First-principles data

[SevenNet-l3i5 (machine-learned potential)] CaNiAgGe (P4/nmm, No. 129): volume = 20 Å³ per atom
[r2SCAN+D3(BJ)+SOC] ZrPtS2Se2 (P-3m1), Bi substituting for Se, 1 in 8 (remark: doubtful: it includes the strain energy of another functional's geometry): substitution energy = 1.0 eV
[TASK] (112̄0) ZrNiGe surface (P6₃mc, No. 186), 4.1 Å film: density of states within about 0.2 eV of the Fermi level = 0.348 states/eV per atom
[DFT-HSE06] Y4ScAg5 (P4/mmm), (101) surface, 10.3 Å film: calculated band gap = 0.0 eV
[DFT-r2SCAN] LaNi2Zn5 (Immm), (010) surface, 3.6 Å film: surface energy = 1.3 J/m²
[WC] Sn₂TiO₄ (P4₂/mbc, No. 135): calculated widest gap near the Fermi level = 1.080 eV, calculated gap between filled and empty levels = 1.080 eV; vs lab value: optical gap = 1.5 eV (roughly, the onset of the photovoltage, at an unstated temperature, by surface photovoltage spectroscopy, on a powder)
[DFT-PBEsol] LaScRhSi2 (I-4m2), (100) surface, 4.2 Å film: calculated band gap = 0.0 eV
[DFT-HSE06] MgZn₃Si₂O₈ (Imm2, No. 44), neutral V(O) (next to 1 Mg, 2 Si and 1 Zn), 28-atom cell: mean outward shift of the defect site's first shell of neighbours = -0.106 Å, largest shift of a host atom = 0.686 Å
[DFT-HSE06] MgZnTe2 (Pmn21): volume = 31 Å³ per atom
[MACE-MPA-0 (machine-learned potential)] Mg2Ge2Se2STe3 (Cm) (remark: doubtful: the cell and its end members may not have kept one structure): energy of mixing from Mg2Ge2Se3Te3 and Mg2Ge2S3Te3 in the Cm structure = 6.789 meV/atom
[DFT-r2SCAN] (001) Ni₃Sn surface (Pmmn, No. 59), 4.5 Å film: work function = 4.7 eV
[OFR2] Ti₂AlN MAX phase, Si(Al), 25% Si: density of states within about 0.4 eV of the Fermi level = 0.441 states/eV per atom